| compound | space group | case | observed | functional | result |
|---|---|---|---|---|---|
| cubic Cu2LiGe | Fm-3m, cubic | - | a = 5.892 Å (diffraction) | r2SCAN meta-GGA | cell parameter a 5.831 Å; ρ_calc 6.924 g/cm³; mean distance to the closest neighbouring atom 2.525 Å |
| trigonal AlGaN2 | P3m1, trigonal | -1.2% isotropic strain within the (0001) plane | - | GGA-PBEsol | cell parameter a 3.110 Å; unit-cell edge length c 5.131 Å; ρ_calc 4.817 g/cm³; mean distance to the closest neighbouring atom 1.900 Å; shortest Ga–X distance (X in the first shell) 1.922 Å; distance from gallium to the furthest atom in its first coordination sphere 1.957 Å |
| L12 SnPt3 | - | - | a = 4.01 Å (L1_2, 298 K) | GGA-PBEsol | cell parameter a 4.006 Å; ρ_calc 18.19 g/cm³; mean distance to the closest neighbouring atom 2.832 Å |
| β-HgS | F-43m, cubic | at a pressure of 2 GPa | HgS (sphalerite, F-43m) at ambient pressure: a = 5.852 Å (298 K); HgS (β, F-43m) at ambient pressure: density 7730 kg/m³ (298 K) | GGA-PBEsol | cell parameter a 5.829 Å; ρ_calc 7.802 g/cm³; mean distance to the closest neighbouring atom 2.524 Å; shortest Hg–X distance (X in the first shell) 2.524 Å; distance from mercury to the furthest atom in its first coordination sphere 2.524 Å; volume strain εV -3.009 % |